Computed values

According to r²SCAN, monoclinic RuCu3Si3 (space group P21/m) has a calculated density of 6.75 g/cc, a formation energy ΔE_cp relative to the most competing phases of 94 meV atom⁻¹, an E_coh of 4.76 eV/atom and a D(E_F) of 0.20 per eV per atom. According to r²SCAN, rhombohedral TiW8Mn (space group R-3m) has a bulk modulus B_0 of 262 GPa. At the r²SCAN+U level, RbTlFeCrVO5(PO4) (space group Pnma) shows a spin-spiral energy gain over the lowest collinear state of 0.0 meV per magnetic atom, a spin-spiral turn angle between the closest neighbors that turn, measured from collinear alignment of 0.00 deg and a magnitude of the spin-spiral wave vector q of 0 ° per nm. At the r²SCAN level, tetragonal VCu2Zn (space group I4/mmm) shows a total magnetic moment per atom of 0.00 μB per atom. At the r²SCAN+rVV10 level, a γ-In2Se3(11-20) slab (space group P61) shows a surface energy per unit area of 0.49 J/m^2. At the r²SCAN level, monoclinic RbNaZn2Se3 (space group C2/c) (without spin polarization) shows a volume of 27.8 Å³/atom. According to r²SCAN+rVV10, Ga4Bi3Sb (space group P-43m) has a bulk modulus B_0 of 47 GPa. At the r²SCAN level, a hexagonal Pr3Lu3CrSbTe(11-20) slab (space group P-6) shows a surface energy per unit area of 0.92 J/m^2. At the spin-polarised G0W0@HSE06 level, rhombohedral HgNi3XeO8 (space group R-3m) (start: HSE06) shows a height of the lowest empty d state above the conduction band bottom from one-shot GW on top of HSE06 of 1.99 eV. According to r²SCAN, orthorhombic TiIr3O8 (space group Immm) has a ΔE_f of -1.50 eV/atom. At the the RPA on the volume (on r²SCAN's orbitals) level, orthorhombic CoO2H (space group Pbcn) shows a V_RPA of 6.92 Å³/atom. As measured, CoO2H (P63/mmc) has a volume of 7.77 Å³/atom (diffraction). According to r²SCAN+rVV10, triclinic Ni2O(SO4)2·9H2O (space group P1) has a calculated density of 2.42 g/cc and an E_coh of 3.85 eV/atom.